AgAuCdSe₄Si [I4̄]; PBE0; calculated minimum direct band gap 1.603 eV
C₁₆H₆S₆ [C2/c], at 2 GPa; HSE06+D3(BJ); calculated minimum direct band gap 2.257 eV; hole effective mass mh* harmonically averaged over directions 0.999 m₀
Ag₂Mo₂O₇ [P1̄], -1% biaxial strain in the (100) plane; r2SCAN+rVV10; calculated minimum direct band gap 1.744 eV [experiment: unstrained Ag2Mo2O7 (P-1): smallest direct gap = 2.71 eV (diffuse reflectance)]
Ag₂Br₄KRb₅ [C2/m]; r²SCAN; calculated minimum direct band gap 2.244 eV
wurtzite-stannite Cu₂S₄SnZn; HSE06; calculated minimum direct band gap 1.405 eV
SrCaY4O8 [F-43m]; HSE06; calculated minimum direct band gap 5.759 eV; Voigt–Reuss–Hill shear modulus 47.20 GPa; Hill Young's modulus EH 125.0 GPa; c11 161.2 GPa; c12 97.16 GPa; c44 61.25 GPa
wurtzite-kesterite Ag₂S₄SiZn, +1.5% uniaxial strain along [010]; GLLB-SC; calculated minimum direct band gap 3.357 eV [experiment: unstrained Ag2S4SiZn (Pc): optical gap = 3.28 eV (at an unstated temperature, by diffuse reflectance spectroscopy)]
SeSiSr₃ [Imma]; HSE06; calculated minimum direct band gap 0.956 eV
SnGe3 [I-42d]; HSE06 (remark: doubtful); calculated minimum direct band gap 0.273 eV
Al₂As₅Ga₆Sb₃ [R3m], on the lattice of Ga6Al2P5Sb3; HSE06; calculated minimum direct band gap 0.567 eV
NiAs-type MgTe [P6₃/mmc], +2% uniaxial strain along [11-20]; LC-ωPBE; calculated minimum direct band gap 7.155 eV [experiment: unstrained MgTe (F-43m): band gap = 3.5 eV (quoted in the Experimental column of Table 1)]
Hg₂S₅Zn₃ [R3m], -2% uniaxial strain along [1-100]; PBEsol; calculated minimum direct band gap 0.459 eV
O₂Sr [Pnma], -0.8% biaxial strain in the (001) plane; HSE06; calculated minimum direct band gap 4.745 eV; median of the optical transition energies 11.62 eV
C₂CuRb [P4₂/mmc]; WC; calculated minimum direct band gap 2.078 eV
CaO₃Sb [R3̄], +3% shear strain between [11-20] and [0001]; PBEsol; calculated minimum direct band gap 1.855 eV
AlGaSe₂ [P6̄m2], -3% biaxial strain in the (0001) plane; DD-r2SCANH; calculated minimum direct band gap 3.542 eV; median of the optical transition energies 6.498 eV
HgMg₃S₅Zn [R3m]; HSE06; calculated minimum direct band gap 2.264 eV
C₁₂H₈AgN₅Se₃ [C2]; HSEsol; calculated minimum direct band gap 1.281 eV
ClNa [R3m]; DD-r2SCANH; calculated minimum direct band gap 8.776 eV [experiment: ClNa (Fm-3m): band gap = 8.5 eV]
AlCd₂In₃Se₈ [R3̄m]; HSE06; calculated minimum direct band gap 1.359 eV
Se₂Sn₂Te₃Zn₃ [C2/m]; HISS (remark: doubtful: it relaxed to a cell whose proportions differ from the given one's by over 8%); calculated minimum direct band gap 0.931 eV
Ga₂InSe₃ [C2/m], on the lattice of InGa2Te3; HSE06+D3(BJ); calculated minimum direct band gap 1.340 eV
AuI₃Zn [C2/m]; HSE06 (remark: doubtful: the cell's symmetry or starting geometry may have kept it from a lower structure); calculated minimum direct band gap 1.859 eV; median of the optical transition energies 6.184 eV
GeSc4STe6 [P-3m1]; HSE06; calculated minimum direct band gap 1.343 eV